DFT results

With MACE-MPA-0 (machine-learned potential), we obtain for tetragonal SnHg₂Se₂Te (I4/mmm) a volume of 27.2 Å³/atom.

Calculations on rhombohedral SnZn₂GeO₆ (R3) ([0001] axis strained uniaxially by +2%) with GGA-PBE yield a calculated band gap of 2.03 eV.

Calculations on tetragonal Y₂O₃ (P-4m2) with GGA-PBEsol yield a density of 4.895 g/cm³, a mean distance to the nearest neighbour of 2.250 Å, a lattice constant a of 3.740 Å, a lattice constant c of 5.477 Å and a mean distance from the Y site to its 6 nearest neighbours of 2.283 Å. Experimentally, Y2O3 (phase not stated) has a density of 5.061 g/cm³ (single crystal, 108 K).

With LDA, we obtain for trigonal Al₂GaAs₃ (P3m1) a calculated smallest direct gap of 1.135 eV.

With GGA-PBEsol, we obtain for orthorhombic FePO₄ (Cmcm) (remark: not the ground state) an energy of formation of -1.85 eV/atom. Measurements on FePO4 (heterosite, Pnma) find a formation enthalpy of -299.6 kcal/mol.

Calculations on L12 TiPt3 (Pm-3m) (+2.4% biaxial strain in the (001) plane) with r²SCAN yield a density of states within about 0.2 eV of the Fermi level of 0.384 states/eV per atom, a mean Fermi velocity of 2.867 10⁵ m/s, an energy relative to the unstrained cell of 17.56 meV/atom and a mean in-plane stress, positive in tension of 7.578 GPa.

With PET-MAD-S 1.6+D3(BJ) (machine-learned potential), we obtain for 2H-GaAgO₂ (P6₃/mmc) (-3.6% (0001) biaxial strain) an energy relative to the unstrained cell of 33.93 meV/atom and a mean in-plane stress, positive in tension of -13.80 GPa.

Calculations on MgZnO2 (P-4m2) (-2% biaxial strain in the (001) plane) with LDA yield a static permittivity of 7.0.

Calculations on rhombohedral Ga₂AlScO₆ (R3) with LDA yield a mean electron mass of 0.39 m_e.

Calculations on trigonal GaCaLiAs₂ (P3m1) (-2.4% (0001) biaxial strain) with SevenNet-l3i5+D3(BJ) (machine-learned potential) yield an energy relative to the unstrained cell of 6.991 meV/atom and a mean in-plane stress, positive in tension of -2.383 GPa.

With GGA-PBEsol, we obtain for tetragonal HfGeO₄ (P-42₁m) (+2.4% (001) biaxial strain, out-of-plane dimension fixed) a static permittivity of 29.0.

Calculations on rhombohedral NbBiNa₂O₆ (R3) (lattice fixed to that of Na₂TaNbO₆) with HSE06@PBE yield a calculated smallest direct gap of 3.516 eV.

Calculations on monoclinic ordered Na₀.₅Li₀.₅Pd₃ (C2/m) (+1% (001) biaxial strain) with r²SCAN yield a volume of 15.1 Å³/atom.

Calculations on CsCl-type CsI (Pm-3m) with r2SCAN+D3(BJ) yield a calculated band gap of 4.62 eV. When CsI (Pm-3m) is measured, the band gap is 6.14 eV (at 9 K, by three-photon spectroscopy, on a single crystal).

Calculations on MgZn3O4 (R3m) (+3% uniaxial strain along [1-100]) with GGA-PBEsol yield a hole mass (harmonic mean over directions) of 0.539 m_e, an energy relative to the unstrained cell of 3.866 meV/atom and a uniaxial stress, positive in tension of 3.698 GPa.

Calculations on Ta4Co6RhCu (Cm) (at 4.5 GPa) with GGA-PBEsol yield a calculated band gap of 0.00 eV.

Calculations on tetragonal TaHf₄C₅ (I4/mmm) with GGA-PBEsol yield an energy of formation of -0.97 eV/atom.

With GGA-PBE, we obtain for Be2TaVB2 (P-6m2) a density of states within about 0.2 eV of the Fermi level of 0.128 states/eV per atom.

With GGA-PBEsol, we obtain for monoclinic PdNiGeSi (Pm) a volume of 13.9 Å³/atom.

Calculations on trigonal CrPdLiF₆ (P-31c) with r²SCAN yield a largest spin moment on one atom of 2.810 μB.

Calculations on Al5InAs6 (P31m) with GGA-PBEsol yield a hole mass (harmonic mean over directions) of 0.244 m_e.

With HSE06@PBE, we obtain for Na2SiO3 (Cmc21) (-2.4% biaxial strain in the (010) plane) a calculated smallest direct gap of 6.100 eV.

Calculations on hexagonal Na₆CS (P-6m2) with GGA-PBEsol yield a volume of 21.2 Å³/atom.

With PBE+D3(BJ), we obtain for gray selenium (Se) (-1.2% (10-10) biaxial strain) a lowest optical phonon at the zone centre (negative if imaginary) of 128.5 cm⁻¹.